crystal & symmetry & case & method & remark & result & expt. \\
\hline
CaMnSi & P4/nmm & - & GGA-PBEsol & - & density of electronic states g(E) within roughly 0.2 eV on either side of the Fermi level 0.733 states/eV per atom; spin polarization near the Fermi level -1.46 %; maximum local spin moment 1.895 Bohr magnetons & ordered moment 3.27 μB (powder, for Mn, neutron diffraction) \\
theta-alumina & - & +3% uniaxial strain along [010] & GGA-PBEsol & - & hole effective mass (harmonic mean over directions) 5.233 mₑ & - \\
pyrophanite (manganese titanate) & - & -4.5% biaxial strain in the (0001) plane, other dimensions held & PBE+U & - & maximum local spin moment 4.527 Bohr magnetons & unstrained MnTiO3 (I, R-3): ordered moment 4.55 μB (for Mn, neutron diffraction) \\
Fe4Co3Pd & Cmmm & - & PET-OMat-S (machine-learned potential) & without LO-TO splitting & ω_max(Γ) 261 cm⁻¹ & - \\
ordered Zr₀.₅Ti₀.₅N & R3̄m & - & r²SCAN & doubtful: it includes the strain energy of another functional's geometry & relative total energy (C2/m phase taken as zero) -1.34 meV per atom & - \\
CaMg₃ intermetallic & Fm3̄m & - & PET-MAD-S 1.6 (machine-learned potential) & - & atomic volume 26.1 Å³/atom & - \\
Mo3WS8 & Imm2 & +1.5% uniaxial strain along [100] & PET-OMat-S+D3(BJ) (machine-learned potential) & - & atomic volume 17.7 Å³/atom & - \\
lead hafnium tin oxide Pb₂HfSnO₆ & P4/mmm & - & HSE06@PBE & - & calculated minimum direct energy gap 3.623 eV & - \\